Calculated properties

V₄C₃ [C2/m, #12] was studied in hybrid DFT (HSE06) (remark: without LO-TO splitting), where its highest zone-center phonon equals 746 cm⁻¹. Within DFT (PBEsol), Zn₂ZrTiO₆ [R3, #146] (remark: doubtful) is found to have an electron effective mass of 3.32 electron masses. CdZn₃Se₄ [R3m, #160] (biaxially strained by +2.4% in the (112̄0) plane) was studied in DFT (r2SCAN), where its lowest optical phonon at the zone centre (negative if imaginary) equals 35.37 cm⁻¹. KCuGaBO₄ [I4̄, #82] was studied in DFT (PBEsol) (remark: doubtful), where its hole mass (harmonic mean over directions) equals 6.819 m_e. VWCN [P3m1, #156] (under uniaxial strain of +1.6% in the [112̄0] direction, other dimensions fixed) was studied in OFR2, where its density of states within about 0.2 eV of the Fermi level equals 0.203 states/eV per atom and its mean Fermi velocity equals 2.698 10⁵ m/s. Within hybrid DFT (HSE06), FeGa2Si [P63/mmc] (-3.6% biaxial strain in the (0001) plane, other dimensions held) is found to have a computed band gap of 0.00 eV. Within DFT (r2SCAN), Sn5Pb4Si3 [P3m1] (remark: without LO-TO splitting) is found to have a highest zone-center phonon of 318 cm⁻¹. Within sX-LDA, Au₂HPS₄ [P1, #1] is found to have a computed smallest direct gap of 2.575 eV. Be₄CdZn₃Te₈ [P3m1, #156] was studied in DFT (PBEsol), where its hole mass (harmonic mean over directions) equals 0.407 m_e, its shear modulus (Hill average) equals 27.51 GPa, its Young's modulus (Hill average) equals 70.25 GPa, its elastic constant C11 equals 88.48 GPa and its elastic constant C12 equals 34.39 GPa. Within DFT (LDA), Y₂Ge₂O₇ [C2/m, #12] (biaxially strained by +1% in the (001) plane) is found to have an energy relative to the unstrained cell of 1.554 meV/atom and a mean in-plane stress, positive in tension of 1.856 GPa. Within hybrid DFT (HSE06), Ba₃LaO₄ [C2/m, #12] (biaxially strained by -3% in the (001) plane) is found to have a volume of 19.1 Å³ per atom. BeAg₂GeS₄ [I4̄, #82] was studied in DFT (LDA), where its computed smallest direct gap equals 1.288 eV. Sc3CoAl3Si2 [P-62m] was studied in r2SCAN+rVV10, where its volume equals 16.3 Å³ per atom. LaHgAsO [P4/nmm, #129] was studied in DFT (r2SCAN), where its formation energy equals -1.83 eV per atom. NaNbS₂ [P6₃/mmc, #194] was studied in DFT (PBEsol), where its volume equals 17.5 Å³ per atom. In experiments on it, the volume is 17.81 Å³/atom (diffraction). Within HSE03, TiMoC₂ [R3m, #160] is found to have a lowest optical phonon at the zone centre (negative if imaginary) of 228.5 cm⁻¹. Hf₂W₃VC₆ [P3m1, #156] was studied in r2SCAN+SOC, where its density of states within about 0.4 eV of the Fermi level equals 0.387 states/eV per atom. K2MgCdAs2 [P-4m2] was studied in DFT (r2SCAN), where its volume equals 27.1 Å³ per atom. Within DFT (r2SCAN), Ti2InN [P63/mmc] is found to have a phonon-limited resistivity at 300 K of 34.0 μΩ cm. LuCuSi [P6₃mc, #186] (biaxially strained by +2% in the (0001) plane) was studied in DFT (r2SCAN), where its volume equals 17.3 Å³ per atom. Experimentally, unstrained LuCuSi (P63/mmc) has a volume of 17.33 Å³/atom (diffraction). Within HSEsol, LaMgNi2Ga2 [P-3m1] (remark: without LO-TO splitting) is found to have a highest zone-center phonon of 317 cm⁻¹. Ca2AlCoO5 [P1] was studied in rev-vdW-DF2 (remark: not the ground state), where its computed band gap equals 0.00 eV. Within BEEF-vdW, Ba₂CoSn [R3m, #160] is found to have a density of states within about 0.2 eV of the Fermi level of 1.168 states/eV per atom, a mean Fermi velocity of 1.706 10⁵ m/s, a spin polarisation near the Fermi level of -65.23 % and a largest spin moment on one atom of 1.231 μB. Within DFT (r2SCAN), MoAs₂ [C2/m, #12] is found to have an elastic Debye temperature of 442.2 K.